DFT results

Crystal  Space group  Functional  Volume [Å³/atom]  experiment
Pb3Hg3SeTe4S  Cm  r2SCAN  34.4  -
SnZn2As3  Cc  PET-MAD-S 1.6 (machine-learned potential)  24.1  -
HgCdZn2Te3Se  Cm  SevenNet-0+D3(BJ) (machine-learned potential)  30.0  -
Al4GaInY2  P4/mmm  PBEsol  19.6  -
Zn3Pd  Pm-3m  PBEsol  13.7  -
AuPt3NiSc  R3m  HSE06  15.9  -
Y2MgF8  C2/m  HSE06  13.0  -
PtSmSi  I41md  PBEsol  20.7  -
Ga2Cu2Y  P4/nmm  PET-OMat-S (machine-learned potential)  17.2  -
wurtzite-stannite ZnAg2SiS4  -  PET-OMat-S (machine-learned potential)  21.3  -
Hg2MgSTe2  Cm  r2SCAN  31.2  -
HgMg3Se3Te  Pm  PET-OMAD-S (machine-learned potential)  28.3  -
TaZrSrBaO6  F-43m  PBEsol  13.8  -
BaPb4Te4S  Immm  PET-OMat-S (machine-learned potential)  35.2  -
W4S3Te5  Cm  r2SCAN+rVV10  23.2  -
iron monoaluminide  Imma  PBEsol  12.2  FeAl (Pm-3m): volume 12.32 Å³/atom (diffraction)
Ni3GeSi  P-6m2  SevenNet-0 (machine-learned potential)  12.5  -
Mg6YSc3Co4  Cm  PBEsol  19.3  -
BiCu2O3  P21/c  SevenNet-0 (machine-learned potential)  13.9  -
Hf2Pt2AlBi  I-42d  PET-MAD-S 1.6 (machine-learned potential)  21.1  -
CrRbSe2  R3m  LDA  23.2  -
SnCu3O4  I4mm  rev-vdW-DF2  13.8  -
LiSrBi  P4/nmm  PET-MAD-S 1.6 (machine-learned potential)  29.4  -
Sn3S4Se2  C2/m  r2SCAN+D3(BJ)  24.1  -